Computed values

C18H30Ni2O24Zn (C2); r2SCAN+U+rVV10; volume per atom: 8.7 Å³ per atom
sodium antimony disulfide (C2/m); r²SCAN; volume per atom: 23.6 Å³ per atom; vs measured: NaSbS2 (P-1): volume = 23.95 Å³/atom (diffraction)
Sr2ZnSn3 (P63/mmc); r²SCAN; volume per atom: 30.4 Å³ per atom
SnMn2Tl2Se6 (C2/m); r2SCAN+rVV10; volume per atom: 25.8 Å³ per atom
PtBaGe2Si (I4mm); r²SCAN; volume per atom: 20.9 Å³ per atom
V2AcGdO8 (I-4m2); r²SCAN; volume per atom: 15.0 Å³ per atom
In3La10As3 (P-62m); r²SCAN; volume per atom: 31.8 Å³ per atom
AuCdCsTe2 (Cmme); r2SCAN+rVV10; volume per atom: 35.7 Å³ per atom
Mo2Pt9Zn (P4/mmm); r²SCAN; volume per atom: 15.2 Å³ per atom
Au2PdCa5 (Pbam); r²SCAN; volume per atom: 27.7 Å³ per atom
Rh4MgLa2Sb3 (P-4m2); r²SCAN; volume per atom: 21.2 Å³ per atom
MgPbBaBr6 (P-31c); r2SCAN+rVV10; volume per atom: 35.1 Å³ per atom
Zn3Cu7La2 (P2/m); r²SCAN; volume per atom: 16.2 Å³ per atom
Sr2ZnPtO6 (I4/m); r²SCAN; volume per atom: 12.4 Å³ per atom
rhombohedral lithium iron(III) phosphate; r2SCAN+U; volume per atom: 11.3 Å³ per atom; vs measured: volume = 11.19 Å³/atom (diffraction)
Ga5IrSc2 (I4/mmm); r²SCAN; volume per atom: 16.2 Å³ per atom
YAu2Al3 (C2/m); r²SCAN; volume per atom: 18.9 Å³ per atom
BiBa6Se2I3 (C2/m); r2SCAN+rVV10; volume per atom: 40.8 Å³ per atom
Ag3Mn(PO4)2 (P-1); r2SCAN+U; volume per atom: 12.2 Å³ per atom
Ni3Sc4Si (Pmm2); r²SCAN; volume per atom: 16.9 Å³ per atom
Ni6CoHf2 (C2/m); r²SCAN; volume per atom: 12.5 Å³ per atom
LaPb2TlS4 (P2/m); r2SCAN+rVV10; volume per atom: 27.0 Å³ per atom
IrCuBa2O6 (I4/mmm); r2SCAN+U; volume per atom: 13.3 Å³ per atom
Ga2ZnRhBa (P4/mmm); r²SCAN; volume per atom: 22.6 Å³ per atom